Task: estimate the HSEsol result for Sr2AsI (R-3m).
Answer: net magnetic moment 0.00 μB per atom

Q: What does r²SCAN+U give for monoclinic YNMO (P2₁/c)?
A: The net magnetic moment is 0.50 μB per atom.
Measurements on it find a saturation moment per atom of 0.485 μB (polycrystal, magnetisation at 5 K and 5 T).

Task: estimate the r2SCAN result for FePtSi (Pnma).
Answer: net magnetic moment 0.00 μB per atom

Q: What does PBE give for orthorhombic Bi2 Cs1 Cu1 S4 (Cmc2₁)?
A: The net magnetic moment is 0.00 μB per atom.

Q: What does r2SCAN give for hexagonal As1 Pd3 Si2 Ti3 (P6̄2m)?
A: The net magnetic moment is 0.00 μB per atom.

Q: What does r2SCAN give for orthorhombic Ag1 Au1 F8 Rb2 (Fmmm)?
A: The net magnetic moment is 0.00 μB per atom.

Q: What does r2SCAN give for Ta2V3Fe (P63/mmc)?
A: The net magnetic moment is 0.15 μB per atom.

Task: estimate the r2SCAN result for hexagonal Li1 Rh1 (P6̄m2).
Answer: net magnetic moment 0.00 μB per atom

Task: estimate the r²SCAN+U result for monoclinic Mo2 Nb1 O6 (Pc).
Answer: net magnetic moment 0.00 μB per atom

Task: estimate the HSE06 result for trigonal O8 Rb1 Tl1 W2 (P3̄m1).
Answer: net magnetic moment 0.00 μB per atom

Task: estimate the r²SCAN+rVV10 result for tetragonal H2 Mn1 N1 Na3 (P4/nmm).
Answer: net magnetic moment 0.00 μB per atom

Q: What does PBE give for orthorhombic Cu2 Hf1 Li2 S4 (Pma2)?
A: The net magnetic moment is 0.00 μB per atom.

Q: What does r2SCAN give for hexagonal Al3 Ga1 Zr5 (P6₃/mcm)?
A: The net magnetic moment is 0.00 μB per atom.

Q: What does r²SCAN+rVV10 give for trigonal lead hydroxide (P31m)?
A: The net magnetic moment is 0.00 μB per atom.

Q: What does r2SCAN give for tetragonal Ga1 Li3 Sn2 (I4₁/amd)?
A: The net magnetic moment is 0.00 μB per atom.

Task: estimate the r2SCAN result for LuRu2P2 (I4/mmm).
Answer: net magnetic moment 0.00 μB per atom

Q: What does r²SCAN+rVV10 give for triclinic Cl4 Na1 Y1 (P1̄)?
A: The net magnetic moment is 0.00 μB per atom.

Task: estimate the r²SCAN+rVV10 result for MoSeI (F-43m).
Answer: net magnetic moment 0.00 μB per atom

Task: estimate the HSEsol result for tetragonal Ca1 Cs1 Li1 Te2 (I4̄m2).
Answer: net magnetic moment 0.00 μB per atom

Task: estimate the r2SCAN result for hexagonal N2 Ta1 Ti1 (P6₃/mmc).
Answer: net magnetic moment 0.11 μB per atom

Task: estimate the PBE0 result for Hf2SiO6 (I-42m).
Answer: net magnetic moment 0.00 μB per atom

Q: What does PBE give for BaSn(PO4)2 (C2/m)?
A: The net magnetic moment is 0.00 μB per atom.

Task: estimate the r²SCAN+rVV10 result for tetragonal Na2 Sb1 Te4 Tl1 (I4̄2m).
Answer: net magnetic moment 0.00 μB per atom

Q: What does r²SCAN+U give for orthorhombic Ca1 Cu1 Fe1 Lu1 O5 (Pmmm)?
A: The net magnetic moment is 0.00 μB per atom.